DFT results

Zr4TiAg intermetallic in P4/mmm / HSE06 hybrid DFT / calculated VBM–CBM gap: 0.00 eV
Ni3Ga2Zn in P-3m1 / r2SCAN meta-GGA / basal-plane resistivity due to electron-phonon scattering at 300 K: 9.594 uOhm cm / phonon-induced electrical resistivity in the c direction at 300 K: 9.798 uOhm cm / electron-phonon coupling constant λ: 0.420 / electron MFP at 300 K: 9.790 nm
NNiSiSr in P4/nmm, on the lattice of SrNiGeN / DFT (PBEsol) (remark: doubtful) / density of electronic states g(E) within roughly 0.2 eV on either side of the Fermi level: 0.304 states/eV per atom
palladium copper bismuth oxide PdCuBiO in P4/nmm / HSE06 hybrid DFT / density of electronic states g(E) within roughly 0.2 eV on either side of the Fermi level: 0.409 states/eV per atom / elastic stiffness constant C11: 122.3 GPa / elastic stiffness constant C12: 90.91 GPa / elastic stiffness constant C13: 33.23 GPa / elastic stiffness constant C33: 36.08 GPa / elastic stiffness constant C44: -0.56 GPa
calcium gold nitride Ca2AuN in R3m, on the lattice of Sr2AuN / optB86b-vdW / calculated lowest direct band-gap energy E_dir: 0.792 eV
BGaP2 in P-4m2, +1.6% uniaxial strain along [100] / PBEsol+D3 / calculated VBM–CBM gap: 0.36 eV
ordered AlAs0.5Sb0.5 in P-4m2, +2.4% biaxial strain in the (001) plane / PET-OMAD-S (machine-learned potential) / strain-induced change in total energy: 7.804 meV/atom / average in-plane stress (tensile positive): 1.943 GPa
VZn3 in P63/mmc / PBEsol+SOC / net spin moment: 0.22 μ_B/atom
CuGaSn intermetallic in F-43m / DFT (PBEsol) / bulk modulus K: 79 GPa
TiW3 in P4/mmm / HSE06 hybrid DFT / V/N: 15.8 Å³ per atom
CuAsO4 in I-4 / HSE06 hybrid DFT / calculated lowest direct band-gap energy E_dir: 2.500 eV
barium rhenium hydride Ba2ReH7 in Cm, +1.6% biaxial strain in the (001) plane, other dimensions held / DFT (PBEsol) / strain-induced change in total energy: 2.082 meV/atom / average in-plane stress (tensile positive): 1.457 GPa
Sc3AlN4 in C2/m, -0.75% biaxial strain in the (001) plane / r2SCAN meta-GGA / maximum first-shell N–neighbour separation r_max: 2.276 angstrom / relative change in the (001) interplanar spacing: 0.462 %
titanium indium nitride Ti6In2N in P-3m1 / DFT-LDA / density of electronic states g(E) within roughly 0.2 eV on either side of the Fermi level: 1.273 states/eV per atom
Au2GeLaSi in I4mm / HISS / V/N: 20.0 Å³ per atom
barium strontium hafnium sulfide BaSrHfS4 in P21/m / r2SCAN meta-GGA / direction-averaged hole mass mh (harmonic mean): 1.464 m_0
β-cristobalite O2Si in I-42d, +4.5% biaxial strain in the (110) plane / optB88-vdW / V/N: 15.7 Å³ per atom; vs measured: unstrained O2Si (P3221): volume 12.56 Å³/atom (diffraction)
In3GaSbAs3 in Amm2 / AM05 (remark: doubtful: it includes the strain energy of another functional's geometry) / enthalpy of formation: -0.19 eV/atom
ordered In0.75Ga0.25P in Pmm2 / PET-OMAD-S+D3(BJ) (machine-learned potential) / V/N: 23.3 Å³ per atom
Ti6InBi intermetallic in Pm-3 / r2SCAN meta-GGA (remark: without LO-TO splitting) / maximum zone-center phonon frequency (no LO-TO splitting): 317 cm-1
BaCu2Sn2 intermetallic in C2/m / r2SCAN meta-GGA / density of electronic states g(E) within roughly 0.2 eV on either side of the Fermi level: 0.421 states/eV per atom
GeLi2MoN4 in I-4, -1% biaxial strain in the (001) plane / HSE06 hybrid DFT / V/N: 11.7 Å³ per atom
strontium iridium nickel phosphide SrIrNiP2 in I-4m2 / DFT (PBEsol) / min. optical phonon freq. at Γ (imag. as negative): 95.72 cm-1
ordered GaP0.6Sb0.4 in R3m, +2% biaxial strain in the (11-20) plane / r2SCAN meta-GGA / V/N: 24.2 Å³ per atom
NiAlF6 in C2/m, on the lattice of PtAlF6 / r2SCAN meta-GGA / largest on-site spin moment: 0.970 μB
MnP in Cmcm / r2SCAN meta-GGA (remark: without LO-TO splitting) / maximum zone-center phonon frequency (no LO-TO splitting): 491 cm-1
cadmium mercury zinc sulfide CdHg2ZnS4 in Cm, -1.5% uniaxial strain along [100] / evGW@r2SCAN / calculated lowest direct band-gap energy E_dir: 1.379 eV
Tl2AsPF8 in C2 / r2SCAN meta-GGA / electron effective mass m*: 1.38 m_0
Be3ZnSe3Te in Pm / DFT (PBEsol) (remark: without LO-TO splitting) / maximum zone-center phonon frequency (no LO-TO splitting): 515 cm-1
strontium cadmium oxide Sr2CdO3 in Immm, on the lattice of Ca2CdO3 / HSE06 hybrid DFT / calculated VBM–CBM gap: 3.94 eV
AgNCO in P21/m, -4.5% uniaxial strain along [100] / r2SCAN+D3(BJ)-ATM / V/N: 14.0 Å³ per atom; vs measured: unstrained AgNCO (P21/m): volume 14.89 Å³/atom (diffraction)
HgI2O2SnSr in Cm / HSE12s / calculated lowest direct band-gap energy E_dir: 3.055 eV